Simulation summary

(11-20)-oriented TiNbC2 surface in No. 166, film thickness 9.3 Å by DFT-PBEsol => average distance from each atom to its closest neighbor 2.118 angstrom, distance between the top and bottom atomic planes of the slab 7.714 angstrom, shortest nearest-neighbor distance 2.035 angstrom
Ga4SeS3 in No. 156 by PBE+D3(BJ) => unit-cell parameter a 3.634 angstrom, lattice constant c 15.54 angstrom
As2Te3 in No. 12, substitutional Pb on the As site (next to 6 Te), site fraction 1/12 by PBE+D3(BJ) => calculated occupied-unoccupied gap 0.000 eV
In in Im-3m, (111) surface, 8.8 Å film by DFT-PBE => γ_surf 0.33 J m⁻²; vs expt.: In (I4/mmm): mean surface energy = 0.674 J/m² (high temperature, near melting point)
(1 0 0)-oriented CdHg4Se5 surface in No. 119, film thickness 8.9 Å by PET-MAD-S 1.6 (machine-learned potential) => γ_surf 0.23 J m⁻²
(11-20)-oriented IrCoNiSi6 surface in No. 156, film thickness 7.7 Å by DFT (LDA) => density of states within about 0.2 eV of the Fermi energy 0.358 states/eV per atom
Sc2O3 in No. 167, substitutional N on the O site, site fraction 1/24 by DFT-PBE => ΔE_sub 5.53 eV
alpha-GeSe, isolated sheet, N = 3 layers by HSE06@PBE => calculated minimum vertical band gap 1.441 eV; vs expt.: GeSe (Pnma): smallest direct gap = 1.52 eV (nanostructure, 4 layers, diffuse reflectance)
(11-20)-oriented TiSnSe surface in No. 156, film thickness 8.4 Å by DFT-PBEsol => E_vac − EF 4.46 eV
(0001)-oriented LiFe6Ge4 surface in No. 166, film thickness 19.1 Å by DFT (LDA) => total magnetic moment per atom 0.85 Bohr magnetons per atom
RuCoCuAl3 in Amm2, (010) surface, 6.2 Å film by DFT-PBE => total magnetic moment per atom 0.02 Bohr magnetons per atom
HfZr2TiO8 in No. 65, substitutional P on the O site (next to 1 Hf and 2 Zr), site fraction 1/16 by DFT (r2SCAN) => net magnetic moment of the simulation cell (spin only) 1 μB, largest on-site spin moment 0.342 μB
IrAl, (110) film, about 11 Å thick by DFT-PBEsol => unit-cell parameter a 2.989 angstrom, unit-cell edge length b 4.228 angstrom, average distance from each atom to its closest neighbor 2.539 angstrom, thickness t measured between outermost atomic centres 8.713 angstrom
(1 0 0)-oriented CsKH2F4 surface in No. 97, film thickness 11.9 Å by PBE+D3(BJ) (remark: doubtful: the cells may differ in a second way, such as a distortion that only some of them made, so their differences needn't come from the stated change) => conduction band minimum below the vacuum level 1.10 eV
Mg3Zn2O5 in Immm, Ga substituting for Zn, 1 in 10 by PBEsol+D3 (remark: doubtful: it includes the strain energy of another functional's geometry) => ΔE_sub 1.03 eV
(0 0 1)-oriented Cu2MnSn surface in No. 63, film thickness 8.6 Å by DFT (r2SCAN) (remark: doubtful) => spin polarization near EF -22.15 %
(11-20)-oriented TaSiC2 surface in No. 186, film thickness 6.4 Å by DFT-PBE => conduction band minimum below the vacuum level 4.06 eV
ScAlNb2O8 in No. 21 by DFT-PBEsol => average volume per atom 12.2 A^3/atom
HfPbSi4N8 in No. 1 by DFT-PBE (remark: doubtful) => ε(0) 17.9
(1 0 0)-oriented RbGeCl3 surface in No. 11, film thickness 16.4 Å by SCAN => conduction band minimum below the vacuum level 2.01 eV
double perovskite Ba2ScTaO6 in No. 225 by hybrid DFT (HSE06) => calculated band gap 4.62 eV; vs expt.: band gap = 4.66 eV (powder, diffuse reflectance)
(0 0 1)-oriented FeB-type TiSi surface, film thickness 7.5 Å by DFT-PBEsol (remark: doubtful: it includes the strain energy of another functional's geometry) => γ_surf 2.70 J m⁻²
MnNbC2 in P63/mmc, (10-10) surface, 12.2 Å film by DFT (r2SCAN) (remark: doubtful: it includes the strain energy of another functional's geometry) => γ_surf 2.10 J m⁻²
(11-20)-oriented Zn2SSe surface in No. 160, film thickness 3.9 Å by DFT-PBE => conduction band minimum below the vacuum level 3.22 eV
Pd3AgCu2Sn2 in No. 6 by WC => density of states within about 0.4 eV of the Fermi energy 0.374 states/eV per atom
Si4C3Ge in Cm, (010) surface, 6.4 Å film by revPBE => calculated band gap 0.64 eV
TiMoN2 in No. 156 by DFT (LDA) => density of states within about 0.4 eV of the Fermi energy 0.503 states/eV per atom
(1 0 0)-oriented TiNiSi2 surface in No. 59, film thickness 9.6 Å by DFT (LDA) => density of states within about 0.2 eV of the Fermi energy 0.593 states/eV per atom
CdMgBr2I2 in No. 25, substitutional Te on the Br site (next to 2 Cd), doped with 25% tellurium by PBE+D3 => net magnetic moment of the simulation cell (spin only) 1 μB, largest on-site spin moment 0.817 μB
(11-20)-oriented Sr2Cl2BrI surface in No. 160, film thickness 9.6 Å by HSE06@PBE => calculated minimum vertical band gap 4.738 eV
Cu2AlGaO4 in P-3m1, neutral Cu vacancy, 32-atom cell, from the pure elements by DFT-PBE => ΔEf 1.07 eV
SnPtSe4 in C2/m by PBE+D3(BJ) => average volume per atom 22.8 A^3/atom